Within DFT-r2SCAN, RhAuSn<sub>3</sub> (R3m) is found to have a formation energy of -0.24 eV atom⁻¹.
Cu<sub>4</sub>Si (P2<sub>1</sub>3) was studied in DFT-r2SCAN, where its incompressibility equals 164 GPa.
K<sub>2</sub>Ni<sub>2</sub>C<sub>6</sub>O<sub>15</sub> (R-3c) was studied in r2SCAN+U (remark: the magnetic order is undecided), where its total magnetic moment per atom equals 0.00 μB/atom.
Within RPBE, the (111) surface of ThCoC2 (Amm2) is found to have a ΔE_C (RPBE) of 2.26 eV, a DFT-RPBE CH<sub>3</sub> adsorption energy of -0.13 eV and a RPBE adsorption energy difference ΔE_C − ΔE_CH<sub>3</sub> of 2.39 eV.
Within DFT-r2SCAN, the NaCu<sub>3</sub>Ga<sub>2</sub>Nb<sub>2</sub>O<sub>12</sub> (100) surface (Pn-3) is found to have a surface energy per unit area of 0.97 J m-2.
Within r2SCAN+rVV10, Mg<sub>2</sub>SeS (R-3m) is found to have a theoretical minimum direct band gap of 3.43 eV.
the perovskite strontium hafnium sulfide (100) surface (slab: large) was studied in the study of adsorption in HSE06 (starting from r2SCAN+rVV10's structures), where its ΔE<sub>ads</sub>(CO) at the HSE06 level equals -0.54 eV.
Within DFT-PBEsol, KTi5O4Te2 (P4/mmm) is found to have an incompressibility of 72 GPa.
Within DFT-r2SCAN, CuIr<sub>2</sub>O<sub>6</sub> (P321) is found to have a theoretical energy gap of 0.00 eV.
Within DFT-r2SCAN, TaW<sub>4</sub> (I4/mmm) is found to have a formation energy of -0.09 eV atom⁻¹.
Within r2SCAN+D3, OsI3 (P63/mcm, no. 193) is found to have an incompressibility of 17 GPa.
Within r2SCAN+rVV10, CsCuSiS<sub>3</sub> (P2<sub>1</sub>/c) is found to have a G-modulus of 6 GPa and an elastic modulus of 17 GPa.
rocksaline MgMoN<sub>2</sub> was studied in DD-RSH-CAM with spin-orbit coupling, where its theoretical minimum direct energy gap less the fundamental gap with the dielectric-dependent range-separated hybrid DD-RSH-CAM equals 1.05 eV.
Within DFT-HSE06, Cs2SiP2 (Ibam) is found to have an atomic volume of 33.6 Å^3/atom. In the lab, it shows a volume of 32.66 Å³/atom (diffraction).
Within r2SCAN+rVV10, K<sub>3</sub>Cu(CN)<sub>4</sub> (tripotassium tetracyanocuprate) (R3c) is found to have a G-modulus of 8 GPa and an elastic modulus of 21 GPa.
the wurtzite-derived zinc antimony nitride (100) surface (Cmc2<sub>1</sub>) was studied in the study of adsorption in HSE06 (starting from r2SCAN+rVV10's structures), where its DFT-HSE06 adsorption energy of atomic oxygen equals 2.72 eV, its DFT-HSE06 adsorption energy of atomic sulfur equals 0.39 eV and its HSE06 adsorption energy difference ΔE_O* − ΔE_S* equals 2.33 eV.
Within r2SCAN+rVV10, In<sub>3</sub>GaN<sub>4</sub> (I-42m) is found to have a G-modulus of 65 GPa and an elastic modulus of 170 GPa.
Within DD-RSH-CAM with spin-orbit coupling, CaTeO<sub>4</sub> (calcium tellurate) (P2/c) is found to have a theoretical minimum direct energy gap less the fundamental gap with the dielectric-dependent range-separated hybrid DD-RSH-CAM of 0.00 eV.
Within DFT-r2SCAN, Sc16Pt7Ge8 (P1) is found to have an atomic volume of 19.4 Å^3/atom.
Within r2SCAN+rVV10, BaNbBi (I4/mmm) is found to have an incompressibility of 29 GPa.
Within DFT-r2SCAN, Er<sub>4</sub>RuOs (C2/c) (remark: 4f moments left out) is found to have a total magnetic moment per atom of 0.00 μB/atom.
BaZn3Al2 (Cmmm) was studied in DFT-r2SCAN, where its atomic volume equals 20.3 Å^3/atom.
Pb<sub>12</sub>Ti<sub>10</sub>NbTcO<sub>36</sub> (Fmm2) was studied in DFT-HSE06, where its theoretical energy gap equals 1.72 eV.
K<sub>2</sub>LuHfO<sub>3</sub>N (Pnma) was studied in r2SCAN+rVV10, where its total magnetic moment per atom equals 0.00 μB/atom.
Within DFT-r2SCAN, Y<sub>4</sub>GaSe<sub>3</sub> (Pm-3m) is found to have a formation energy of -1.76 eV atom⁻¹.
CdZnP<sub>4</sub> (P2<sub>1</sub>/c) was studied in DFT-r2SCAN, where its incompressibility equals 68 GPa.
Within r2SCAN+rVV10, NaWS<sub>4</sub> (P2) is found to have a total magnetic moment per atom of 0.00 μB/atom.
CuAl<sub>3</sub>PN<sub>5</sub> (P-42<sub>1</sub>m) was studied in DD-RSH-CAM with spin-orbit coupling, where its theoretical minimum direct energy gap less the fundamental gap with the dielectric-dependent range-separated hybrid DD-RSH-CAM equals 0.77 eV.
Zn<sub>3</sub>GaS<sub>4</sub>Cl (Cmc2<sub>1</sub>) was studied in r2SCAN+rVV10, where its total magnetic moment per atom equals 0.00 μB/atom.
Hf3Sn2O8 (P21/c) was studied in DFT-HSE06, where its theoretical energy gap equals 3.01 eV.
CsCd4As3 (P4/mmm) was studied in r2SCAN+rVV10, where its theoretical energy gap equals 0.60 eV.
Within DFT-r2SCAN, Mn7Si2B6 (Pmmn) (remark: the magnetic order is undecided) is found to have a max. atomic moment of 2.26 μ_B, a volume magnetization μ<sub>0M</sub> of 0.80 T, a magnitude of the spin polarisation of the Fermi-level density of states of 9 % and an energy of the lowest non-ferromagnetic order relative to the ferromagnetic state of -14 meV per magnetic atom.